{"compound": "trigonal Sn3Mg3Se5Te", "space_group": "P3m1", "method": "TASK", "calculated direct band gap [eV]": 1.811}
{"compound": "tetragonal ordered Cs1.5Rb0.5S", "space_group": "P-4m2", "system": "at 0.5 GPa", "method": "HSEsol", "calculated direct band gap [eV]": 2.841}
{"compound": "tetragonal zinc tantalate", "space_group": "P42/mnm", "method": "DD-r2SCANH", "calculated direct band gap [eV]": 5.048, "lab value": "ZnTa2O6 (Pbcn): band gap 4.36 eV"}
{"compound": "orthorhombic ordered Zn0.5Cd0.5I2", "space_group": "P2221", "method": "optB88-vdW", "calculated direct band gap [eV]": 2.299}
{"compound": "In4P2AsSb", "space_group": "P-4m2", "method": "hybrid DFT (HSE06)", "calculated direct band gap [eV]": 0.521}
{"compound": "2H-tungsten(IV) sulfide", "system": "+1% uniaxial strain along [1-100]", "method": "GFN1-xTB (tight binding)", "remark": "doubtful: it relaxed to a cell whose proportions differ from the given one's by over 8%", "calculated direct band gap [eV]": 2.078, "lab value": "WS2 (P63/mmc): smallest direct gap 1.97 eV (roughly, as the A exciton's energy, at an unstated temperature, by spectroscopic ellipsometry, on exfoliated multilayer flakes)"}
{"compound": "monoclinic ordered Mg0.5Cd0.5O", "space_group": "C2/c", "method": "hybrid DFT (HSE06)", "calculated direct band gap [eV]": 2.594}
{"compound": "monoclinic SnTiO3", "space_group": "P21/m", "system": "-1.2% biaxial strain in the (010) plane", "method": "hybrid DFT (HSE06)", "calculated direct band gap [eV]": 3.152}
{"compound": "MgZnO2", "space_group": "Cmmm", "system": "at 4.5 GPa", "method": "hybrid DFT (HSE06)", "calculated direct band gap [eV]": 3.865, "lab value": "MgZnO2 (alloy, P63mc): band gap 4.5 eV (film)"}
{"compound": "rhombohedral KLi2Sb", "space_group": "R3m", "method": "hybrid DFT (HSE06)", "calculated direct band gap [eV]": 0.988}
{"compound": "tetragonal Na2AgNbO4", "space_group": "I-42m", "method": "hybrid DFT (HSE06)", "calculated direct band gap [eV]": 3.784, "hole conductivity effective mass (directional harmonic mean) [m₀]": 2.039}
{"compound": "monoclinic Tl3In2Cl2Br3", "space_group": "Cm", "system": "-1.2% biaxial strain in the (001) plane", "method": "RS-DDH", "calculated direct band gap [eV]": 3.129}
{"compound": "tetragonal Na2MgSnSe4", "space_group": "I-4", "method": "DD-RSH-CAM", "calculated direct band gap [eV]": 3.455}
{"compound": "rhombohedral bismuthyl fluoride", "space_group": "R-3m", "system": "on the lattice of ErOF", "method": "DFT (r2SCAN)", "calculated direct band gap [eV]": 3.671, "lab value": "unstrained BiOF (P4/nmm): band gap 3.4 eV"}
{"compound": "orthorhombic Ba2MgBi2", "space_group": "Cmc21", "method": "DD-r2SCANH", "calculated direct band gap [eV]": 1.204}
{"compound": "tetragonal InAl2P2Bi", "space_group": "I-4m2", "method": "hybrid DFT (HSE06)", "calculated direct band gap [eV]": 1.099}
{"compound": "tetragonal Li2AgAsS4", "space_group": "I-42m", "method": "hybrid DFT (HSE06)", "calculated direct band gap [eV]": 3.004}
{"compound": "Mg2SiGeSb4", "space_group": "I-4", "method": "DFT (r2SCAN)", "calculated direct band gap [eV]": 1.005}
{"compound": "wurtzite ZnO", "space_group": "P63mc", "system": "+1% uniaxial strain along [1-100]", "method": "hybrid DFT (HSE06)", "calculated direct band gap [eV]": 2.342, "lab value": "unstrained ZnO (hexagonal, P63mc): band gap 3.3 eV"}
{"compound": "tetragonal Ga3B4P7", "space_group": "I-4m2", "system": "-1% biaxial strain in the (100) plane", "method": "HISS", "calculated direct band gap [eV]": 1.274, "total energy per atom referenced to zero strain [meV/atom]": 3.160, "mean in-plane stress σ∥ (positive = tensile) [GPa]": -3.463}
{"compound": "Bi2SSe2", "space_group": "C2/m", "method": "evGW0@r2SCAN", "calculated direct band gap [eV]": 1.559}
{"compound": "MgZn5CdS7", "space_group": "Cm", "method": "evGW0@r2SCAN", "calculated direct band gap [eV]": 3.470}
{"compound": "ZnMoN2", "space_group": "P63/mmc", "system": "+1.5% biaxial strain in the (10-10) plane, other dimensions held", "method": "HSE12s", "calculated direct band gap [eV]": 2.248}
{"compound": "triclinic Ba2Te2SeS", "space_group": "P1", "system": "-1.2% biaxial strain in the (001) plane", "method": "MS0", "calculated direct band gap [eV]": 0.323}